DFT results

compound & symmetry & case & theory & remark & result & measured \\
\hline
RhCo & No. 166 & (10-10) facet, d$_{slab}$ = 5.3 Å & PBE & - & net magnetization 1.4 μB per atom & - \\
TaNbCN & Imm2 & - & PET-MAD-S 1.6 (machine-learned potential) & without LO-TO splitting & top zone-centre optical mode 675 cm-1 & - \\
NaYbS$_2$ & No. 166 & (11-20) facet, d$_{slab}$ = 7.7 Å & PBEsol & - & surface energy per unit area 0.9 J m-2 & - \\
TiCrP & No. 189 & (10-10) facet, d$_{slab}$ = 16.6 Å & PBE & doubtful & surface energy per unit area 2.5 J m-2 & - \\
SiO$_2$ (silica) & No. 4 & - & PET-OMAD-S+D3(BJ) (machine-learned potential) & - & mean atomic volume 14 Å3/atom & SiO2 (P3221): volume 12.58 Å³/atom (298 K, diffraction) \\
NiAs-type chromium antimonide & No. 194 & (11-20) facet, d$_{slab}$ = 5.9 Å & LDA & - & theoretical bandgap energy 0.0 eV & bulk CrSb (P63/mmc): band gap 0 eV (metallic, no gap) \\
Ti2AlC MAX phase & P63/mmc & - & PBE & - & average DOS within approximately ±0.4 eV of the Fermi level 0.404 states/eV per atom & - \\
NaLaCd$_4$P$_4$ & No. 10 & (100) facet, d$_{slab}$ = 14.0 Å & HSE06@PBE & - & theoretical bandgap energy 1.6 eV & - \\
BaAl$_4$ & No. 139 & (100) facet, d$_{slab}$ = 18.1 Å & PBEsol & doubtful & average DOS within approximately ±0.2 eV of the Fermi level 0.312 states/eV per atom & - \\
As3P & R-3m & - & LDA & - & second-order elastic constant C$_{33}$ 69.06 GPa; second-order elastic constant C$_{44}$ 61.19 GPa & - \\
MgAl3 & Cmmm & Sn substituting for Mg, 1 in 8 & PBEsol & - & lattice parameter a 5.871 angstrom; length of lattice vector b 8.227 angstrom; c 2.924 angstrom; avg. dopant–NN distance (12 neighbors) 2.963 angstrom; relative change in volume per atom 0.848 % & - \\
Al3NP2 & P3m1 & (11-20) surface, 7.2 Å film & HSE06 & - & theoretical direct gap E$_g$,dir 2.529 eV & - \\
ordered Ba$_{0.5}$Sr$_{0.5}$O & No. 123 & (110) facet, d$_{slab}$ = 8.2 Å & PBE+rVV10L & - & E$_{vac}$ − E$_{CBM}$ 1.4 eV & - \\
Co$_3$RhAl$_4$ & No. 229 & In replacing Al (InAl), substituted fraction x = 1/16 & PBE & doubtful & average DOS within approximately ±0.4 eV of the Fermi level 0.449 states/eV per atom & - \\
La$_3$YO$_6$ & No. 156 & - & HSE06@PBE & - & theoretical largest spacing between adjacent energy levels near the Fermi level 5.649 eV; theoretical energy separation between the highest filled and lowest empty states 5.649 eV & - \\
NiAs-type nickel(II) sulfide & - & (11-20) facet, d$_{slab}$ = 5.1 Å & PBE & - & vacuum work function 4.9 eV & - \\